formula, space group, case, theory, remark, result, measured
PdIn5, P4/mmm, -, DFT (LDA), -, mean density of states in a window of roughly ±0.2 eV centred on EF 0.367 states/eV per atom, -
ordered ScBiTe0.5Se0.5, P4mm, (100)-plane biaxial strain: -1%, HSE03, -, mean density of states in a window of roughly ±0.2 eV centred on EF 0.109 states/eV per atom; ΔE vs. the undeformed cell 1.576 meV atom⁻¹; average of the two in-plane principal stresses (tension taken as positive) -0.976 GPa, -
ordered Sr0.5Ca0.5PdAl2Si, C2, -, r2SCAN+rVV10+SOC, -, mean density of states in a window of roughly ±0.2 eV centred on EF 0.268 states/eV per atom, -
Ca2Ni3As, R-3m, -, SCAN+rVV10, -, mean density of states in a window of roughly ±0.2 eV centred on EF 0.543 states/eV per atom, -
HfIrNi, Cmcm, -, r2SCAN+rVV10, -, mean density of states in a window of roughly ±0.2 eV centred on EF 0.662 states/eV per atom, -
α-SnO, -, "ε_[110] = -1.2%, uniaxial", MVS, -, mean density of states in a window of roughly ±0.2 eV centred on EF 0.049 states/eV per atom, -
TiRu2MoN4, P-3m1, at p = 3 GPa, BLYP, -, mean density of states in a window of roughly ±0.2 eV centred on EF 0.823 states/eV per atom, -
Mo4Nb, I4/m, fixed Mo4Cr cell, DFT-r2SCAN, -, mean density of states in a window of roughly ±0.2 eV centred on EF 0.474 states/eV per atom, -
SrLiZnAs2, I-4m2, -, DFT-r2SCAN, -, mean density of states in a window of roughly ±0.2 eV centred on EF 0.398 states/eV per atom, -
CuAl2-type Cr2B, -, (001)-plane biaxial strain: -2%, DFT-PBEsol, -, mean density of states in a window of roughly ±0.2 eV centred on EF 0.807 states/eV per atom; ΔE vs. the undeformed cell 13.66 meV atom⁻¹; average of the two in-plane principal stresses (tension taken as positive) -12.43 GPa, -
SrAgAl3Ga3, P4mm, (100)-plane biaxial strain: -1.5%, N12-SX, -, mean density of states in a window of roughly ±0.2 eV centred on EF 0.192 states/eV per atom, -
Ba2PtNiS6, Fm-3m, at p = 1 GPa, DFT-r2SCAN, -, mean density of states in a window of roughly ±0.2 eV centred on EF 1.046 states/eV per atom, -
Mg2Y3Sn, P-3m1, -2.4% biaxial strain in the (0001) plane, rSCAN, -, mean density of states in a window of roughly ±0.2 eV centred on EF 0.599 states/eV per atom, -
IrCo, Pm-3m, fixed IrAl cell, DFT-PBEsol, -, mean density of states in a window of roughly ±0.2 eV centred on EF 2.120 states/eV per atom; average band velocity magnitude at EF 2.619 10⁵ m/s; degree of spin polarisation around EF -22.58 %; elastic modulus C11 64.83 GPa; elastic modulus C12 215.3 GPa; elastic modulus C44 139.3 GPa, -
Ca2Ni6SnC, R-3m, -2.4% biaxial strain in the (0001) plane, DFT-PBEsol, "doubtful: the average over energy may be far from the value at the Fermi level itself, and can even change the other way", mean density of states in a window of roughly ±0.2 eV centred on EF 0.485 states/eV per atom, -
RbHgBr3, Pm-3m, fixed CsHgBr3 cell, TPSS, -, mean density of states in a window of roughly ±0.2 eV centred on EF 0.168 states/eV per atom, -
Rh, Fm-3m, +1% uniaxial strain along [110], DFT-r2SCAN, -, mean density of states in a window of roughly ±0.2 eV centred on EF 1.276 states/eV per atom; average band velocity magnitude at EF 6.248 10⁵ m/s; ΔE vs. the undeformed cell 1.884 meV atom⁻¹; uniaxial tensile stress (negative in compression) 4.200 GPa, -
Co4Ni4N, I4/mmm, "ε_[001] = +1.2%, uniaxial", DFT-PBEsol, -, mean density of states in a window of roughly ±0.2 eV centred on EF 1.386 states/eV per atom; degree of spin polarisation around EF -60.21 %; largest on-site spin moment 1.243 μB; ΔE vs. the undeformed cell 1.091 meV atom⁻¹; uniaxial tensile stress (negative in compression) 3.014 GPa, -
NiAs-type AlP, -, (11-20)-plane biaxial strain: -1.5%, DFT-r2SCAN, -, mean density of states in a window of roughly ±0.2 eV centred on EF 0.107 states/eV per atom; ΔE vs. the undeformed cell 5.384 meV atom⁻¹; average of the two in-plane principal stresses (tension taken as positive) -3.621 GPa, -
HfIrIn5, P4/mmm, -, r2SCAN+rVV10, -, mean density of states in a window of roughly ±0.2 eV centred on EF 0.405 states/eV per atom, -
YAg5, C2/m, fixed ScAg5 cell, r2SCAN+SOC, -, mean density of states in a window of roughly ±0.2 eV centred on EF 0.419 states/eV per atom, -
B2 FeAl, -, "ε = +2% along [110], all other strain components zero", r2SCAN+SOC, "doubtful: the run may have ended in a false, metastable or unconverged electronic or spin state", mean density of states in a window of roughly ±0.2 eV centred on EF 1.118 states/eV per atom; largest on-site spin moment 1.876 μB; maximum on-site orbital magnetic moment (absolute value) 0.067 μB, unstrained FeAl (Pm-3m): ordered moment = 0 μB (for Fe)
Ti4FeRh, P4/mmm, -, DFT-PBEsol, -, mean density of states in a window of roughly ±0.2 eV centred on EF 0.812 states/eV per atom, -
FeCoB2, Amm2, -, DFT (LDA), -, mean density of states in a window of roughly ±0.2 eV centred on EF 0.733 states/eV per atom; average band velocity magnitude at EF 1.899 10⁵ m/s; degree of spin polarisation around EF -23.66 %; largest on-site spin moment 0.676 μB, -